Task: estimate the r2SCAN result for BiGaO3 (space group Pmc21).
Answer: unit-cell parameter a 3.642 Å, lattice constant b 5.855 Å and lattice constant c 6.032 Å

Task: estimate the r2SCAN result for YNi4GaAl2 (space group R-3m).
Answer: unit-cell parameter a 4.023 Å, lattice constant c 24.51 Å, calculated density 6.488 g/cm³, nearest-neighbor distance averaged over all atoms 2.441 Å and minimum atomic pair distance r_min 2.309 Å

Task: estimate the r2SCAN result for Al_Si (site 5 of 5) in TiW4Si10 (space group I4/mmm) (dopant: Al, 10%).
Answer: unit-cell parameter a 3.201 Å, lattice constant c 40.16 Å, avg. dopant–NN distance (10 neighbors) 2.736 Å and ΔV_atom/V_atom 1.570 %

Q: What does HSE06+D3 give for InSbSe (space group Cm)?
A: The unit-cell parameter a is 16.20 Å, the lattice constant b is 4.061 Å, the lattice constant c is 6.849 Å, the calculated density is 5.115 g/cm³, the nearest-neighbor distance averaged over all atoms is 2.697 Å and the angle between the a and c axes of the conventional cell is 114.6 degrees.

Task: estimate the r2SCAN result for Rh substituting for Ge in Ge2N2O (space group Cm) (1 in 12).
Answer: unit-cell parameter a 5.775 Å, lattice constant b 9.420 Å, lattice constant c 5.124 Å, avg. dopant–NN distance (4 neighbors) 1.935 Å and ΔV_atom/V_atom 0.932 %

Task: estimate the PBEsol result for In_Pd (site 1 of 3) in Co4Pd3Ni3 (space group P3m1) (dopant: In, 8.33%).
Answer: unit-cell parameter a 2.591 Å, lattice constant c 20.63 Å, avg. dopant–NN distance (12 neighbors) 2.643 Å and ΔV_atom/V_atom 0.985 %

Task: estimate the r2SCAN result for Pd_Pt (site 1 of 2) in D0c Pt3Al (1-in-24 replacement).
Answer: unit-cell parameter a 5.465 Å, lattice constant c 7.899 Å, avg. dopant–NN distance (12 neighbors) 2.764 Å and ΔV_atom/V_atom -0.059 %

Task: estimate the r2SCAN+rVV10 result for CoPS3 (space group C2/m).
Answer: unit-cell parameter a 5.733 Å, lattice constant b 9.918 Å, lattice constant c 6.408 Å, calculated density 3.552 g/cm³, nearest-neighbor distance averaged over all atoms 2.115 Å and angle between the a and c axes of the conventional cell 107.3 degrees
Experiment gives it a = 5.844, b = 10.127, c = 6.562 Å (monoclinic C2/m, diffraction, on the paper's own axes).

Task: estimate the r2SCAN result for Zn_Al (site 4 of 6) in Al3As2Sb (space group P1) (1-in-12 replacement).
Answer: unit-cell parameter a 4.052 Å, lattice constant b 7.220 Å, lattice constant c 10.95 Å, avg. dopant–NN distance (4 neighbors) 2.520 Å and ΔV_atom/V_atom -0.575 %

Task: estimate the r2SCAN result for Mn3Al9Si (space group P63/mmc).
Answer: unit-cell parameter a 7.461 Å and lattice constant c 7.693 Å
Experiment gives Mn3Al9Si (P63/mmc) a = 7.5, c = 7.772 Å (β, hexagonal).

Q: What does r2SCAN+D3(BJ) give for Ta2CrS5Se (space group Cm)?
A: The unit-cell parameter a is 5.726 Å, the lattice constant b is 9.881 Å, the lattice constant c is 6.444 Å, the calculated density is 6.212 g/cm³, the nearest-neighbor distance averaged over all atoms is 2.421 Å and the angle between the a and c axes of the conventional cell is 106.7 degrees.

Task: estimate the HSE06 result for Ge4HfSnO8 (space group P2/m).
Answer: unit-cell parameter a 7.356 Å, lattice constant b 3.121 Å and lattice constant c 9.030 Å

Q: What does r2SCAN+D3(BJ) give for Te_Se (site 2 of 2) in InGa5Se2S4 (space group Cm) (1-in-6 replacement)?
A: The unit-cell parameter a is 16.14 Å, the lattice constant b is 3.706 Å, the lattice constant c is 11.63 Å, the avg. dopant–NN distance (3 neighbors) is 2.607 Å and the ΔV_atom/V_atom is 1.697 %.

Task: estimate the PBEsol result for a (010) film of CaIr2B2 (thickness ≈ 9 Å).
Answer: unit-cell parameter a 5.912 Å, lattice constant b 6.090 Å, nearest-neighbor distance averaged over all atoms 2.197 Å and thickness t measured between outermost atomic centres 7.695 Å

Q: What does r2SCAN give for Au_Ni (site 2 of 2) in Ni6InSn (space group P-6m2) (1-in-18 replacement)?
A: The unit-cell parameter a is 5.287 Å, the lattice constant c is 4.234 Å, the avg. dopant–NN distance (12 neighbors) is 2.684 Å and the ΔV_atom/V_atom is 2.644 %.

Q: What does HSE06 give for Rb2TiSb2 (space group Ibam)?
A: The unit-cell parameter a is 7.867 Å, the lattice constant b is 14.94 Å, the lattice constant c is 6.995 Å, the calculated density is 3.735 g/cm³, the nearest-neighbor distance averaged over all atoms is 3.115 Å and the average distance from Ti to its 4 nearest neighbors is 2.679 Å.

Task: estimate the PBEsol result for Li6UO6 (space group R-3m).
Answer: unit-cell parameter a 8.352 Å and lattice constant c 7.359 Å
Experimentally, it has a = 8.338, c = 7.352 Å (diffraction).

Task: estimate the r2SCAN result for GaSeS (space group P1).
Answer: unit-cell parameter a 3.783 Å, lattice constant b 5.990 Å and lattice constant c 7.018 Å

Q: What does r2SCAN give for Au_Ag in MgAg2In (space group Fm-3m) (1-in-16 replacement)?
A: The unit-cell parameter a is 6.691 Å, the avg. dopant–NN distance (8 neighbors) is 2.869 Å and the ΔV_atom/V_atom is 0.031 %.

Q: What does HSE06 give for Sr2PdTeO6 (space group C2/m)?
A: The unit-cell parameter a is 10.79 Å, the lattice constant b is 5.383 Å, the lattice constant c is 5.070 Å and the angle between the a and c axes of the conventional cell is 110.7 degrees.

Q: What does r2SCAN give for Zn_Mg (next to 4 Au, 4 Ir and 6 Mg) in Mg3IrAu2 (space group P4/mmm) (1-in-12 replacement)?
A: The unit-cell parameter a is 3.154 Å, the lattice constant c is 9.877 Å, the avg. dopant–NN distance (14 neighbors) is 2.908 Å and the ΔV_atom/V_atom is -0.852 %.

Q: What does r2SCAN+rVV10 give for SbTe (space group P-3m1)?
A: The unit-cell parameter a is 4.307 Å and the lattice constant c is 24.23 Å.
In experiments on it, a = 4.26, c = 23.9 Å (BiSe type).

Task: estimate the r2SCAN result for C substituting for P (6-fold site) in TiCo6P4 (space group P-6m2) (1 in 12).
Answer: unit-cell parameter a 6.388 Å, lattice constant c 3.368 Å, avg. dopant–NN distance (6 neighbors) 2.109 Å and ΔV_atom/V_atom -1.297 %

Q: What does r2SCAN give for As_Ag in AgAlS2 (space group P3m1) (1-in-9 replacement)?
A: The unit-cell parameter a is 3.525 Å, the lattice constant c is 6.953 Å, the avg. dopant–NN distance (4 neighbors) is 2.824 Å and the ΔV_atom/V_atom is 1.963 %.

Q: What does r2SCAN give for K3In2Br5 (space group I4/mmm)?
A: The unit-cell parameter a is 4.676 Å and the lattice constant c is 33.08 Å.

Q: What does r2SCAN give for Hf2WTiO8 (space group Immm)?
A: The unit-cell parameter a is 6.297 Å, the lattice constant b is 6.685 Å, the lattice constant c is 6.711 Å, the calculated density is 8.426 g/cm³, the nearest-neighbor distance averaged over all atoms is 1.999 Å and the minimum atomic pair distance r_min is 1.983 Å.

Task: estimate the r2SCAN result for Pb_Si (site 5 of 7) in Sn4Ge5Si7 (space group P3m1) (1-in-21 replacement).
Answer: unit-cell parameter a 4.108 Å, lattice constant c 27.09 Å, avg. dopant–NN distance (4 neighbors) 2.710 Å and ΔV_atom/V_atom 1.513 %

Q: What does r2SCAN give for FeZn2 (space group Cmcm)?
A: The unit-cell parameter a is 2.621 Å, the lattice constant b is 14.12 Å, the lattice constant c is 4.231 Å, the calculated density is 7.913 g/cm³, the nearest-neighbor distance averaged over all atoms is 2.563 Å and the minimum atomic pair distance r_min is 2.516 Å.

Task: estimate the PBEsol result for BaCd (space group Pmma).
Answer: unit-cell parameter a 5.867 Å, lattice constant b 4.148 Å, lattice constant c 5.867 Å, calculated density 5.809 g/cm³, nearest-neighbor distance averaged over all atoms 3.592 Å and average distance from Cd to its 8 nearest neighbors 3.593 Å

Task: estimate the r2SCAN result for Ga_Ti (site 2 of 2) in La4Ti3O12 (space group R-3) (1-in-6 replacement).
Answer: unit-cell parameter a 5.572 Å, lattice constant c 26.08 Å, avg. dopant–NN distance (6 neighbors) 1.994 Å and ΔV_atom/V_atom -0.142 %

Task: estimate the r2SCAN result for Si_P (site 1 of 4) in InAl6P7 (space group I-4m2) (1-in-14 replacement).
Answer: unit-cell parameter a 3.903 Å, lattice constant c 39.41 Å, avg. dopant–NN distance (4 neighbors) 2.452 Å and ΔV_atom/V_atom 1.024 %

Q: What does r2SCAN give for SnSiO4 (space group Cmmm)?
A: The unit-cell parameter a is 6.250 Å, the lattice constant b is 6.422 Å and the lattice constant c is 2.945 Å.